First-principles data

| compound | symmetry | system | functional | remark | result | measured |
|---|---|---|---|---|---|---|
| intermetallic ZrNi5Zn7 | C2 | Zn_Ni⁰ (11-fold site), periodic cell with 26 atoms | HSE06 hybrid DFT | - | DOS near E_F (about ±0.4 eV) 0.393 states/eV per atom | - |
| intermetallic TaPt9Cu2 | P4/mmm | Nb_Ta, substitution level 1/4 | r2SCAN+D3(BJ)-ATM | - | DOS near E_F (about ±0.4 eV) 0.821 states/eV per atom | - |
| D022 Pt3V | I4/mmm | Fe_Pt (site 2 of 2), substitution level 1/24 | r2SCAN+rVV10 | - | DOS near E_F (about ±0.4 eV) 0.821 states/eV per atom; spin polarization near the Fermi level 27.85 %; total spin magnetic moment of the cell 12.5 μ_B; highest spin moment of any atom 3.373 μ_B | - |
| intermetallic Nb5Ir7 | Pmm2 | Ag_Ir (site 5 of 5), substitution level 1/14 | r2SCAN meta-GGA | - | DOS near E_F (about ±0.4 eV) 0.777 states/eV per atom | - |
| CaF2-type nickel disilicide | - | W_Ni, substitution level 1/16 | HSE06 hybrid DFT | doubtful | DOS near E_F (about ±0.4 eV) 0.219 states/eV per atom | - |
| intermetallic NbVW2 | F-43m | - | GGA-PBEsol | - | DOS near E_F (about ±0.4 eV) 0.830 states/eV per atom | - |
| Cu3SbSe4 | Pmn21 | V_Se⁰ (site 2 of 3), periodic cell with 32 atoms | r2SCAN meta-GGA | - | DOS near E_F (about ±0.4 eV) 0.315 states/eV per atom | - |
| intermetallic TaZn7 | Fm-3m | Hg_Zn (next to 12 Zn), substitution level 1/28 | HSE06 hybrid DFT | - | DOS near E_F (about ±0.4 eV) 0.260 states/eV per atom | - |
| InSnSb | P3m1 | Pb substituting for In, 1 in 9 | r2SCAN+rVV10 | doubtful | DOS near E_F (about ±0.4 eV) 0.476 states/eV per atom | - |
| MnCo2Ge | Fm-3m | Pt substituting for Mn, 1 in 8 | optB86b-vdW | doubtful: the average over energy may be far from the value at the Fermi level itself, and can even change the other way | DOS near E_F (about ±0.4 eV) 0.495 states/eV per atom; spin polarization near the Fermi level 19.49 % | - |
| W3NbSe7Te | P3m1 | I_Se (site 4 of 7), substitution level 1/21 | r2SCAN+SOC | - | DOS near E_F (about ±0.4 eV) 0.213 states/eV per atom | - |
| zirconium tungsten molybdenum nitride ZrWMoN2 | Cc | B_i⁰, periodic cell with 30 atoms | GGA-PBEsol | - | DOS near E_F (about ±0.4 eV) 0.444 states/eV per atom | - |
| rubidium palladium silver fluoride Rb2PdAgF6 | I4/mmm | V_F⁰ (site 1 of 2), periodic cell with 30 atoms | SG4 | - | DOS near E_F (about ±0.4 eV) 0.231 states/eV per atom | - |
| calcium gold aluminum germanide Ca3AuAl3Ge2 | P31m | V_Ca⁰, periodic cell with 27 atoms | r2SCAN meta-GGA | - | DOS near E_F (about ±0.4 eV) 0.272 states/eV per atom | - |
| intermetallic Hf2Ti2Al3 | Cmmm | Hf_Ti⁰, periodic cell with 28 atoms | GGA-PBEsol | - | DOS near E_F (about ±0.4 eV) 0.582 states/eV per atom | - |
| Y2Ru2O7 | Fd-3m | - | HSE06 hybrid DFT | - | DOS near E_F (about ±0.4 eV) 0.013 states/eV per atom; highest spin moment of any atom 1.406 μ_B | ordered moment = 1.36 μB (for Ru, roughly, by neutron scattering) |
| intermetallic BaMg2Ag2Ga2 | R-3m | Zn_Ga, substitution level 1/8 | r2SCAN meta-GGA | - | DOS near E_F (about ±0.4 eV) 0.494 states/eV per atom | - |
| VWS2Se2 | P1 | v_V⁰ (next to 1 S and 5 Se), periodic cell with 24 atoms | HSE12s | - | DOS near E_F (about ±0.4 eV) 0.260 states/eV per atom | - |
| Ni2PdPtSi2Ge2 | Pm | - | r2SCAN meta-GGA | - | DOS near E_F (about ±0.4 eV) 0.309 states/eV per atom; E_mix (ref. PtPdNi2Ge4 and PtPdNi2Si4, both Pm) 11.42 meV/atom | - |
| hafnium titanium nitride Hf5TiN6 | R32 | - | SOGGA11 | - | DOS near E_F (about ±0.4 eV) 0.275 states/eV per atom | - |
| intermetallic Ru2Al3 | I4/mmm | Li_Ru, x_Li = 5.56% | HSE06 hybrid DFT | - | DOS near E_F (about ±0.4 eV) 0.193 states/eV per atom | - |
| intermetallic Hf2MnRh | P4/mmm | - | WC | - | DOS near E_F (about ±0.4 eV) 0.484 states/eV per atom | - |
| C15 ytterbium dialuminide | - | Si_Al, substitution level 1/16 | HSE06 hybrid DFT | doubtful | DOS near E_F (about ±0.4 eV) 0.424 states/eV per atom | - |
| niobium vanadium carbide NbV2C | Cmcm | - | r2SCAN meta-GGA | - | DOS near E_F (about ±0.4 eV) 0.481 states/eV per atom | - |